Computed values

Q: What does r²SCAN give for NiLiBC [P4/nmm] (lattice fixed to that of YNiBC)?
A: The near-Fermi-level density of states (DOS, window half-width ≈ 0.2 eV) is 0.698 states/eV per atom.

Q: What does GGA-PBEsol give for InGaP2 [R-3m]?
A: The near-Fermi-level density of states (DOS, window half-width ≈ 0.2 eV) is 0.535 states/eV per atom, the mean magnitude of the group velocity on the Fermi surface is 7.067 10⁵ m/s, the Drude ħω_p (rms average over x, y and z) is 7.032 eV, the free-carrier plasma energy in the ab plane is 6.991 eV, the intraband plasma energy for polarisation parallel to the c axis is 7.114 eV and the ρ × λ (directional average) is 8.758 10⁻¹⁶ Ω m².

Q: What does GGA-PBEsol give for GaBAs2 [P-4m2]?
A: The formation energy per atom is 0.01 eV atom⁻¹.

Task: estimate the r²SCAN+D4 result for GaAlN2 [R3m].
Answer: calculated band-gap energy 3.19 eV

Task: estimate the r²SCAN+D3(BJ) result for MgTe [Fm-3m].
Answer: formation energy per atom -1.00 eV atom⁻¹
Experiment gives MgTe (phase not stated) a formation enthalpy of -50 kcal/mol, or -1.08 eV/atom (298 K).

Q: What does GW (G₀W₀@PBE) give for rock-salt CsF [Fm-3m] (at 6 GPa)?
A: The calculated band-gap energy is 8.16 eV.
Measurements on CsF (Fm-3m) at ambient pressure find a band gap of 9.9 eV.

Q: What does revPBE give for Ag3Ni [P-6m2]?
A: The near-Fermi-level density of states (DOS, window half-width ≈ 0.2 eV) is 0.582 states/eV per atom, the mean magnitude of the group velocity on the Fermi surface is 5.257 10⁵ m/s and the spin polarization near EF is -27.18 %.

Q: What does WC give for wurtzite ZnS (under biaxial strain of +3% in the (0001) plane)?
A: The me* is 0.16 m_0.
In experiments on unstrained ZnS (P63mc), the electron mass is 0.28 m_e (experimental value quoted from Madelung's 1992 compilation).

Q: What does r²SCAN give for hcp Ti (under biaxial strain of -2.4% in the (0001) plane)?
A: The near-Fermi-level density of states (DOS, window half-width ≈ 0.2 eV) is 0.894 states/eV per atom, the mean magnitude of the group velocity on the Fermi surface is 2.931 10⁵ m/s, the Drude ħω_p (rms average over x, y and z) is 3.803 eV, the free-carrier plasma energy in the ab plane is 3.658 eV, the intraband plasma energy for polarisation parallel to the c axis is 4.078 eV and the ρ × λ (directional average) is 12.51 10⁻¹⁶ Ω m².
When unstrained Ti (P63/mmc) is measured, the plasma energy is 2.52 eV (Drude fit by eye to infrared optical constants).

Task: estimate the PET-OMAD-S (machine-learned potential) result for NaSbSe2 [R-3m].
Answer: mean atomic volume 25.4 Å3/atom

Task: estimate the r²SCAN result for rock-salt LaS [Fm-3m] (under biaxial strain of +1% in the (001) plane).
Answer: basal-plane ρλ 11.68 10⁻¹⁶ Ω m², ρλ along the c-axis 11.04 10⁻¹⁶ Ω m², E_strain 3.479 meV atom⁻¹ and mean in-plane stress (negative in compression) 2.092 GPa

Task: estimate the GGA-PBEsol result for ScLiS2 [R-3m].
Answer: hole effective mass (harmonic mean over directions) 0.488 m_0

Task: estimate the r²SCAN+rVV10 result for InSc2N3 [I4/mmm] (under biaxial strain of +1.5% in the (001) plane).
Answer: calculated minimum direct energy gap 0.973 eV

Task: estimate the GGA-PBE result for HgZnSSe [R3m].
Answer: lowest optical phonon frequency at Γ (imaginary shown as negative) 35.07 cm^-1

Q: What does GGA-PBEsol give for WP [P63/mmc]?
A: The 300 K lattice-scattering resistivity in the basal plane is 23.84 μΩ cm, the phonon resistivity ρph parallel to c at T = 300 K is 10.78 μΩ cm and the electron mean free path λ (300 K) is 6.213 nm.
When WP (orthorhombic MnP-type (B31), Pnma) is measured, the resistivity is 40 μΩ cm (single crystal, 295 K, four-probe resistivity).

Q: What does LDA give for antifluorite Rb2S (at 8 GPa)?
A: The mean atomic volume is 28.3 Å3/atom.
When Rb2S (Fm-3m) at ambient pressure is measured, the volume is 37.31 Å³/atom (diffraction).

Task: estimate the GGA-PBEsol result for CdTi2 [I4/mmm] (under biaxial strain of +0.8% in the (001) plane).
Answer: intrinsic resistivity at 300 K 40.0 μΩ cm

Q: What does rSCAN give for GaAl2NP2 [P3m1]?
A: The calculated minimum direct energy gap is 0.578 eV.

Q: What does GGA-PBEsol give for GaRhRuNb [P4mm]?
A: The B0 is 232 GPa.

Q: What does PET-OMat-S (machine-learned potential) give for TaSiC2 [R3m] (remark: without LO-TO splitting)?
A: The ω_max(Γ) is 722 cm^-1.

Task: estimate the GW (G₀W₀@PBE) result for B2 RbBr.
Answer: calculated band-gap energy 6.45 eV
Experimentally, RbBr (Fm-3m) has a band gap of 7.7 eV (single crystal).

Task: estimate the GGA-PBEsol result for ordered ZnSe0.5S0.5 [P-4m2].
Answer: G_Hill 31.47 GPa, Hill-averaged Young's modulus 82.40 GPa, highest zone-center phonon frequency of the computed cell 301.5 cm^-1, mixing enthalpy with respect to F-43m ZnSe and F-43m ZnS 9.879 meV atom⁻¹, Poisson's ratio (Voigt–Reuss–Hill average) 0.309 and polycrystalline longitudinal sound velocity 4.858 km/s

Q: What does GGA-PBEsol give for WC-type VN [P-6m2]?
A: The mean atomic volume is 8.3 Å3/atom.
When VN (Fm-3m) is measured, the volume is 8.77 Å³/atom (diffraction).

Q: What does GGA-PBEsol give for Ruddlesden-Popper ZrBa2O4 [I4/mmm]?
A: The calculated minimum direct energy gap is 3.167 eV.

Q: What does r²SCAN give for ordered Sn0.5Ge0.5 [F-43m] (+3% biaxial strain in (001), no Poisson relaxation)?
A: The mean nearest-neighbour distance is 2.707 Å, the shortest Sn nearest-neighbour distance is 2.707 Å and the longest Sn–neighbour distance in the first coordination sphere is 2.707 Å.

Task: estimate the GGA-PBEsol result for ordered Zr0.5Ti0.5O2 [I41/amd].
Answer: G_Hill 54.92 GPa, Hill-averaged Young's modulus 151.0 GPa, single-crystal elastic constant C11 333.8 GPa, single-crystal elastic constant C12 113.6 GPa and single-crystal elastic constant C13 135.8 GPa
Experimentally, Zr0.5Ti0.5O2 (alloy, Pbcn) has a Young's modulus of 161 GPa (impulse excitation on ceramics of several porosities).

Q: What does PET-OMAD-S+D3(BJ) (machine-learned potential) give for CdCl2-type CdBr2 [R-3m] (at 4 GPa)?
A: The mean atomic volume is 24.1 Å3/atom.

Q: What does r²SCAN give for YSeF [R-3m]?
A: The calculated density is 4.727 g/cc, the mean nearest-neighbour distance is 2.345 Å, the lattice parameter along the a axis is 4.688 Å, the lattice parameter c is 20.69 Å and the ⟨dNN⟩ (Se site, 4-fold coordination) is 2.851 Å.

Q: What does GGA-PBE give for alpha-Ga (uniaxial ε_[100] = +1%, ε⊥ = 0) (remark: doubtful)?
A: The E_strain is 0.561 meV atom⁻¹.

Task: estimate the GGA-PBE result for PdRuHfSi2 [I-4m2].
Answer: near-Fermi-level density of states (DOS, window half-width ≈ 0.2 eV) 0.420 states/eV per atom

Task: estimate the r²SCAN result for alpha-Ca (under biaxial strain of -1% in the (111) plane).
Answer: 300 K lattice-scattering resistivity in the basal plane 6.058 μΩ cm, phonon resistivity ρph parallel to c at T = 300 K 6.286 μΩ cm and electron mean free path λ (300 K) 23.61 nm
Experiment gives unstrained Ca (Fm-3m) a resistivity of 3.45 μΩ cm (298 K). Experiment gives unstrained Ca (fcc, Fm-3m) a resistivity of 3.43 μΩ cm.

Q: What does r²SCAN give for rock-salt ScSe (remark: doubtful)?
A: The intrinsic resistivity at 300 K is 103.8 μΩ cm.